Calculations on B1 magnesium telluride with PBE yield a ρ of 4.736 g/cm³, an average nearest-neighbour interatomic distance of 2.986 Å, a unit-cell parameter a of 5.972 Å and a mean interatomic distance between tellurium and its 6 nearest neighbouring atoms of 2.986 Å. In the lab, MgTe (wurtzite, P63mc) shows a density of 3.85 g/cm³.

With PBE, we obtain for rock-salt lead selenide (space group Fm-3m) a volume of 30 Å³ per atom. Experiment gives it a volume of 28.71 Å³/atom (diffraction).

Calculations on AlAs (aluminum arsenide) with PET-OMAD-S (machine-learned potential) yield a bulk modulus K of 67 GPa. Measurements on it find a bulk modulus of 77 GPa (zincblende).

Calculations on tetragonal Mg2CdAs2 (space group P-4m2) with PBE yield a ΔE_f of -0.4 eV atom⁻¹.

Calculations on AlN (aluminum nitride) with PBEsol yield a volume of 10 Å³ per atom. Experimentally, AlN (P63mc) has a volume of 10.43 Å³/atom (diffraction).

Calculations on trigonal InAlPSb (space group P3m1) with PBEsol yield a ρ of 4.493 g/cm³, an average nearest-neighbour interatomic distance of 2.492 Å, a unit-cell parameter a of 4.247 Å, a c lattice constant of 6.968 Å and an average distance between each P atom and its closest neighbour of 2.374 Å.

With PBE, we obtain for tetragonal Ga4AsPSb2 (space group P-4m2) (superlattice with 1/1 periodicity) a ΔE_f of -0.2 eV atom⁻¹.

With PET-OMAD-S (machine-learned potential), we obtain for RbSnBr3 (space group Pm-3m) a ΔE_f of -1.3 eV atom⁻¹.

Calculations on hexagonal PdPtAu2 (space group P-6m2) (superlattice with 3/3 periodicity) with PBEsol yield a ΔE_f of 0.0 eV atom⁻¹.

With PBE, we obtain for monoclinic PtNiSiGe (space group Pm) (superlattice with 1/1 periodicity) (remark: doubtful: it includes the strain energy of another functional's geometry) a ΔE_f of -0.4 eV atom⁻¹.

With PBE+D3(BJ), we obtain for a freestanding sheet of TaS2 (tantalum disulfide) (two monolayers stacked with a 180° twist, sulfur over hollow sites) a vacuum work function of 5.9 eV.

Calculations on rock-salt silver chloride (space group Fm-3m) with r²SCAN yield a calculated band gap E_g of 1.4 eV. Experiment gives it a band gap of 3.2 eV (298 K).

Calculations on K4Cl2IBr (space group P2/m) (1 + 1 superlattice) with PBE0@PBE yield a calculated band gap E_g of 6.0 eV.

With PET-OMat-S (machine-learned potential), we obtain for monoclinic CuAgPdSn (space group P21) (superlattice with 2/2 periodicity) a volume of 17 Å³ per atom.

Calculations on GaAs (gallium arsenide) with LDA yield a Hill-averaged shear modulus G_H of 44.46 GPa, a Hill-averaged Young's modulus of 111.6 GPa, an elastic stiffness constant C11 of 117.1 GPa, an elastic stiffness constant C12 of 55.48 GPa, an elastic stiffness constant C44 of 56.83 GPa and a VRH Poisson's ratio of 0.255. Experimentally, GaAs (F-43m) has a shear modulus of 46.6 GPa, a Young's modulus of 117 GPa, a C11 of 118.8 GPa (single crystal, 300 K), a C12 of 53.76 GPa (300 K), a C44 of 59.4 GPa (at room temperature, on a single crystal) and a Poisson's ratio of 0.25.

Calculations on a freestanding sheet of GaSe (gallium selenide) (bilayer, parallel stacking, Se over Ga) with PBE+D3(BJ) yield a unit-cell parameter a of 3.777 Å, an average nearest-neighbour interatomic distance of 2.468 Å, a separation of the outermost nuclei along the surface normal of 12.79 Å and a centre-to-centre interlayer spacing of 7.963 Å.